Calculations on CsCl-type NiAl with revPBE+D3 yield a compression modulus of 180 GPa. Experimentally, it has a bulk modulus of 166 GPa.

With BLYP, we obtain for Nd4InSbS9 (P43212) an a-axis length of 10.530 Å and a lattice parameter c of 28.630 Å. Experiment gives Nd4InSbS9 (P43212) a = 10.072, c = 27.829 Å (293 K, diffraction).

With HSEsol, we obtain for vysotskite (PdS) a computed E_g of 0.9 eV. In the lab, PdS (P42/m) shows a band gap of 1.6 eV (approximate, n-type).

With r2SCAN0, we obtain for LiBH4 (Pnma) an average volume per atom of 9 A^3/atom.

With PBE0, we obtain for magnetite (Fe3O4) (Fd-3m) a spin moment at the Fe site of 4.00 μ_B. Experiment gives it an ordered moment of 3.82 μB (single crystal, for Fe, 298 K, A (tetrahedral) site, 1.2% Ti, room temperature uncertain).

With r2SCAN with independent particles and r2SCAN's gap, at long wavelengths, we obtain for antifluorite Mg2Si (on the r2SCAN structure) a real part of the refractive index of 3.66 and a birefringence Δn of 0.000. Measurements on Mg2Si (Fm-3m) find a refractive index of 4 (at 550 nm, approximate value).

Calculations on GaSb-I with PBE0 yield an ω_TO(Γ) of 228 cm⁻¹. As measured, it has a zone-centre TO phonon of 228 cm⁻¹ (table mostly at 300 K).

With PBE, we obtain for α-AlO(OH) an a-axis length of 9.518 Å, a lattice constant b of 2.873 Å and a lattice parameter c of 4.440 Å. Experiment gives it a = 9.425 Å (Pbnm b is Pnma a, on the paper's own axes).

With B3LYP, we obtain for CsVO3 (Pbcm, no. 57) (remark: it relaxed far from the starting structure) a computed E_g of 4.8 eV. Experiment gives it an optical gap of 3.37 eV (powder, indirect, Tauc plot).

Calculations on Ba5Ta4O15 (P-3m1, no. 164) with B3LYP yield a static relative permittivity of 58. Measurements on it find a static permittivity of 28 (powder, microwave resonator).

Calculations on Co2MnSn (Fm-3m, no. 225) with PBE0 yield an average volume per atom of 15 A^3/atom. Measurements on it find a volume of 13.57 Å³/atom (diffraction).

Calculations on szomolnokite (FeSO4·H2O) (C2/c) with PBE+D3, Reuss's bound, as under hydrostatic pressure (remark: D3 may have made this false) yield a compression modulus of 47 GPa. Measurements on it find a bulk modulus of 45 GPa (high-pressure diffraction).

With rVV10, we obtain for rocksalt CaS (remark: without LO-TO splitting) a highest-frequency Γ mode without LO–TO splitting of 225 cm⁻¹. Experimentally, it has a highest zone-centre phonon of 229 cm⁻¹ (single crystal, infrared reflection).

Calculations on SiP2O7 (Pa-3) with r2SCAN+D4 yield an a-axis length of 7.640 Å. Measurements on it find a = 7.48 Å (K6_1 type).

Calculations on ReSi (P2_13, no. 198) with optB86b-vdW yield an E_form of -0.3 eV atom⁻¹. In the lab, it shows a formation enthalpy of -52.7 kJ/mol (298 K).

Calculations on ZrAu2 (I4/mmm, no. 139) with MACE-MPA-0 (a learned potential that was trained on PBE), at its own relaxed structure and not DFT's yield an average volume per atom of 19 A^3/atom.